Q: What does GGA-PBEsol give for ordered Cd0.25Hg0.25Zn0.5S in I-42m, tetragonal (-2% uniaxial strain along [001])?
A: The mean atomic volume is 21.9 A^3/atom.

Q: What does SOGGA11 give for rock salt yttrium monoselenide in Fm-3m, cubic (remark: without LO-TO splitting)?
A: The highest phonon wavenumber at q = 0 (without LO–TO splitting) is 208 cm^-1.

Task: estimate the r²SCAN result for W2FePt9 in P4/mmm.
Answer: lattice constant a 3.937 Å, c-axis length 11.72 Å, mass density 19.92 g/cm³ and mean nearest-neighbour (NN) spacing 2.741 Å

Q: What does MACE-MPA-0 (machine-learned potential) give for rock salt gallium(II) telluride?
A: The compression modulus is 49 GPa.
In the lab, GaTe (C2/m) shows a bulk modulus of 36.1 GPa (high-pressure diffraction).

Task: estimate the r²SCAN result for Cu2MgSiSe4 in Pmn2_1, orthorhombic (+4.5% biaxial strain in the (010) plane, other dimensions held) (remark: doubtful).
Answer: harmonic mean of the directional hole effective masses 0.501 m0

Q: What does GGA-PBEsol give for Mn2C in Pnnm, orthorhombic?
A: The distance from carbon to the furthest atom in its first coordination sphere is 1.930 Å.

Q: What does r²SCAN+D3(BJ) give for InSeCl in Pmmn (on the lattice of ScSeCl)?
A: The strong-absorption onset (α = 10 μm⁻¹) is 2.964 eV, the reflectance at 589 nm is 21.59 %, the refractive index at a wavelength of 589 nm is 2.734, the k (589 nm) is 0.055, the refractive index at a wavelength of 193 nm is 2.347 and the k (193 nm) is 1.538.

Q: What does DSH give for Pb4Cd2O4BrCl3 in P1 (+1.5% biaxial strain in the (010) plane)?
A: The calculated bandgap energy is 4.05 eV.

Q: What does r²SCAN give for Rh4Sb4SeS3 in R3 (-1.5% biaxial strain in the (0001) plane)?
A: The mean atomic volume is 18.6 A^3/atom.

Q: What does PET-OMat-S (machine-learned potential) give for BiCuCa in P6_3mc, hexagonal (remark: without LO-TO splitting)?
A: The highest phonon wavenumber at q = 0 (without LO–TO splitting) is 207 cm^-1.

Task: estimate the Stillinger-Weber (force field) result for ordered Zn0.5Hg0.5S0.5Se0.5 in P3m1, trigonal (-3% biaxial strain in the (10-10) plane).
Answer: E_strained − E_unstrained 15.72 meV per atom and average in-plane stress (tensile positive) -3.526 GPa

Q: What does PET-OMat-S (machine-learned potential) give for Ti2CSb in P6_3/mmc, hexagonal?
A: The compression modulus is 128 GPa.

Q: What does GGA-PBEsol give for Ta3ScO9 in Pnma, orthorhombic?
A: The mean atomic volume is 11.0 A^3/atom.

Q: What does r²SCAN+rVV10 give for α-lead monoxide in P4/nmm, tetragonal (-1% uniaxial strain along [100]) (remark: doubtful)?
A: The harmonic mean of the directional hole effective masses is 2.173 m0.

Q: What does PBEsol+DMFT give for CoPb2PO6 in Fm-3m, cubic?
A: The maximum dynamically screened moment of a d shell in the paramagnetic state is 3.763 μ_B and the largest equal-time local magnetic moment of any d shell is 3.791 μ_B.

Task: estimate the HSE06 result for Mn6S4SeTe in Cm, monoclinic (+1.5% uniaxial strain along [001], other dimensions held) (remark: not the ground state).
Answer: maximum site-projected spin moment 4.612 μ_B, E_strained − E_unstrained 1.426 meV per atom and σ (uniaxial, tension positive) 1.218 GPa

Q: What does rVV10 give for CBr2OS in P2_1/c, monoclinic (on the lattice of CCl2OS)?
A: The compression modulus is 26 GPa.

Task: estimate the SCAN+rVV10 result for MgKSbBr2Cl4 in C2, monoclinic (remark: doubtful).
Answer: harmonic mean of the directional hole effective masses 3.343 m0

Q: What does GGA-PBEsol give for ordered Hg0.4Mg0.6S0.8Se0.2 in I-4m2, tetragonal?
A: The compression modulus is 56 GPa.

Q: What does GGA-PBEsol give for wurtzite lithium bromide in P6_3mc, hexagonal?
A: The harmonic mean of the directional hole effective masses is 1.048 m0.

Q: What does rSCAN give for RhNiAl2 in Fm-3m?
A: The mean density of states in a window of roughly ±0.2 eV centred on EF is 0.589 states/eV per atom and the Fermi-surface average of vF is 5.063 10⁵ m/s.

Q: What does GGA-PBEsol give for scheelite-type BaWO4 in I41/a (-1.2% uniaxial strain along [001])?
A: The mean atomic volume is 16.5 A^3/atom.

Task: estimate the r²SCAN result for GaHf4O8 in F-43m, cubic (-0.5% biaxial strain in the (001) plane).
Answer: mass density 7.793 g/cm³, mean nearest-neighbour (NN) spacing 2.134 Å, minimum distance from O to its nearest neighbors 2.109 Å, distance from oxygen to the furthest atom in its first coordination sphere 2.335 Å and strain component in the direction normal to (001) 0.657 %

Q: What does GGA-PBEsol give for CdCr2VO6 in R3 (R3 order with 38% unlike pairs) (remark: doubtful: the gap is so narrow that the bands may be crossed or inverted)?
A: The calculated bandgap energy is 0.02 eV.

Q: What does GGA-PBEsol give for ZnPt4Cr in P4/mmm, tetragonal (remark: not the ground state)?
A: The mean density of states in a window of roughly ±0.2 eV centred on EF is 0.701 states/eV per atom, the spin polarization near the Fermi level is 8.08 %, the G_VRH is 106.2 GPa, the Hill Young's modulus EH is 280.0 GPa, the elastic stiffness c11 is 472.8 GPa and the elastic stiffness c12 is 125.2 GPa.

Task: estimate the PET-OMat-S (machine-learned potential) result for Rh2ScLuTe2 in P-4m2, tetragonal.
Answer: enthalpy of formation -1.05 eV/atom

Q: What does BEEF-vdW give for Ni2FeTa in Amm2, orthorhombic?
A: The mean density of states in a window of roughly ±0.2 eV centred on EF is 0.671 states/eV per atom, the spin polarization near the Fermi level is -54.82 % and the maximum site-projected spin moment is 1.203 μ_B.

Q: What does r²SCAN+D3(BJ) give for Sn2S3Se in P3m1 (+1% biaxial strain in the (0001) plane)?
A: The strain component in the direction normal to (0001) is -0.767 %.

Task: estimate the GGA-PBEsol result for B2PAs in P3m1, trigonal (+2.4% biaxial strain in the (0001) plane).
Answer: mean atomic volume 13.1 A^3/atom

Q: What does r²SCAN+rVV10 give for MoSn2S4Se2 in C2/m (+2% biaxial strain in the (001) plane)?
A: The mean atomic volume is 23.3 A^3/atom.

Task: estimate the vdW-DF-C09 result for Cu2CdSnSe4 in Amm2.
Answer: calculated bandgap energy 0.00 eV
Experimentally, Cu2CdSnSe4 (stannite, I-42m) has a band gap of 0.94 eV (direct).

Task: estimate the GGA-PBEsol result for TiCu2Ag2S4 in I-42m, tetragonal (remark: without LO-TO splitting).
Answer: highest phonon wavenumber at q = 0 (without LO–TO splitting) 430 cm^-1